Computed values

Formula  Space group  Case  Method  Remark  Result  experimental value
RbAgF₃  I4/mcm  Rb-site Ba (Ba_{Rb}), site fraction 1/6  DFT-LDA  doubtful: it includes the strain energy of another functional's geometry  substitution energy -4.07 eV  -
TiAl2  Cmmm  Nb substituting for Ti, 1 in 12  r2SCAN+SOC  doubtful: it includes the strain energy of another functional's geometry  substitution energy 0.12 eV  -
Y4Sb2S3  P-6m2  Ge substituting for Sb (site 1 of 2), 25% Ge  HSEsol  doubtful: the step to a band edge, which was taken from another method's bands, may not hold here  computed E_gap (HOMO-LUMO) 0.000 eV  -
PtGa  P2₁3  (110) face, 6.9 Å slab  DFT (PBEsol)  -  surface formation energy 1.34 J/m^2  -
ZnCd₃TeSe₃  R3m  -  DFT (PBEsol)  -  E_f -0.44 eV/atom  -
RhCo  P6₃/mmc  -  MACE-MPA-0 (machine-learned potential)  -  volume per atom 12.9 Å3/atom  -
Li₄NH  I4₁/a  (001) face, 7.4 Å slab  rSCAN  doubtful: it includes the strain energy of another functional's geometry  surface formation energy 0.87 J/m^2  -
anatase-type ZrO₂  I4₁/amd  (001) face, 13.5 Å slab  DFT (PBEsol)  doubtful: it includes the strain energy of another functional's geometry  surface formation energy 1.25 J/m^2  ZrO2 (phase not stated): mean surface energy = 0.6 J/m²
fcc Al  -  (110) face, 9.9 Å slab  r2SCAN meta-GGA  -  electron work function 4.01 eV  work function = 4.3 eV (fcc, (110) face, ultraviolet photoemission)
SnGeSi₂O₈  P3  -  HSE06 hybrid DFT  -  computed electronic band gap 4.86 eV  -
MgZnO₂  R3̄m  (101̄0) face, 5.2 Å slab  r2SCAN meta-GGA  -  E_vac − E_VBM 4.01 eV  -
Al₂AsSb  R3m  neutral Sb-on-Al antisite (Sb_{Al}) (next to 1 As and 3 Sb), 28-atom supercell  DFT (PBE)  -  average nearest-neighbor outward relaxation at the defect site 0.271 Å; maximum atomic displacement in the host lattice 0.546 Å  -
GaIn₃O₆  R3  Ga-site Si (Si_{Ga}), site fraction 1/4  DFT (PBEsol)  -  substitution energy -1.35 eV  -
TaSiAs  P4/nmm  (100) surface, 5.3 Å film  DFT-LDA  -  electronic DOS in a window of about ±0.2 eV centered on the Fermi energy 0.883 states/eV per atom  -
Au₂P₃  C2/m  Au-site Cu (Cu_{Au}) (2-fold site), site fraction 1/12  revPBE+D3(BJ)  -  computed E_gap (HOMO-LUMO) 0.000 eV  -
Ti₂HfCN₂  I4/mmm  (110) face, 4.4 Å slab  DFT (PBEsol)  -  electronic DOS in a window of about ±0.2 eV centered on the Fermi energy 0.460 states/eV per atom  -
3C-SiC  F-43m  -  AM05  -  computed smallest direct gap 4.454 eV  smallest direct gap = 6.0 eV (3C, 298 K)
NiSi₂  Fm3̄m  (111) face, 6.2 Å slab  DFT (PBE)  -  electronic DOS in a window of about ±0.2 eV centered on the Fermi energy 0.428 states/eV per atom  -
HP3-SiS₂  -  (110) face, 13.3 Å slab  DFT (PBE)  doubtful: it includes the strain energy of another functional's geometry  surface formation energy 0.57 J/m^2  -
LiCuS  P4₂/mmc  -  PET-OMat-S (machine-learned potential)  without LO-TO splitting  ω_max(Γ) 467 cm-1  -
CuAl2-type Ta₂Ni  -  Ni-site Mn (Mn_{Ni}), site fraction 1/8  DFT (PBEsol)  -  unit-cell edge length a 6.141 Å; c lattice constant 4.849 Å; mean dopant–neighbour distance over the 10 closest atoms 2.568 Å; relative change in volume per atom 0.131 %  -
Mn₂AlB₂ MAB phase  -  -  r2SCAN meta-GGA  -  electronic DOS in a window of about ±0.4 eV centered on the Fermi energy 0.400 states/eV per atom; spin polarization near EF 43.07 %; largest atomic spin magnetic moment 0.533 μ_B  ordered moment = 0.71 μB (for Mn, at 1.6 K, by neutron diffraction)
CoCuSi₂  Pmn2₁  (010) face, 10.4 Å slab  DFT-LDA  -  electron work function 4.79 eV  -
B1 AgCl  -  (001) face, 14.0 Å slab  DFT (PBEsol)  -  electron affinity (EA) 4.70 eV  AgCl (Fm-3m): electron affinity = 3 eV
Ni2B  I4/mcm  (100) surface, 7.5 Å film  DFT (PBE)  -  electronic DOS in a window of about ±0.2 eV centered on the Fermi energy 0.701 states/eV per atom  -
W₂Mo₃  C2/m  (100) face, 6.4 Å slab  DFT (PBE)  doubtful: it includes the strain energy of another functional's geometry  surface formation energy 3.23 J/m^2  -
ZrPtS₂Se₂  Pm  2D form, layer count 1  r2SCAN meta-GGA  doubtful  electron affinity (EA) 4.84 eV  -
rutile SnO₂  -  (001) face, 6.4 Å slab  DFT (PBEsol)  -  surface formation energy 1.85 J/m^2  -
W₃MoSi₈  P2/m  W-site Hf (Hf_{W}) (site 1 of 2), site fraction 1/6  MACE-MPA-0 (machine-learned potential)  -  substitution energy 0.48 eV  -
Hf₃S₄Se₂  Cm  2D form, thickness of 2 layers  PBE+D3(BJ)  -  computed smallest direct gap 0.917 eV  -
RuAl2  -  (10-10) film, about 15 Å thick ({211} on the underlying cubic axes), with Mg for the outermost Al  revPBE  -  electron work function 3.18 eV  -
BaSe₂  C2/c  (010) face, 4.8 Å slab  r2SCAN+D3(BJ)  -  E_vac − E_VBM 5.50 eV  -